DFT results

1. I2 Mg2 Se1 (Ibam, no. 72): DFT (r2SCAN) net magnetization 0.00 μB/atom
2. Al3 Sn7 (C2/m, no. 12): DFT (r2SCAN) net magnetization 0.00 μB/atom
3. KSi2N3 (Cmc21): DFT (r2SCAN) net magnetization 0.00 μB/atom
4. cubic YHO (F-43m, no. 216): DFT (PBE) net magnetization 0.00 μB/atom
5. Cs1 K1 Lu2 O4 (P2/m, no. 10): r2SCAN+rVV10 net magnetization 0.00 μB/atom
6. Cs1 Tc3 Te6 (P-1, no. 2): r2SCAN+rVV10 net magnetization 0.00 μB/atom
7. KCoAsO4 (R-3): DFT (r2SCAN) net magnetization 0.00 μB/atom [experiment: saturation moment per atom 0.3143 μB (powder, in a saturating field, 2 K, SQUID magnetisation)]
8. FeTi2VO7 (P21/c): r2SCAN+U net magnetization 0.00 μB/atom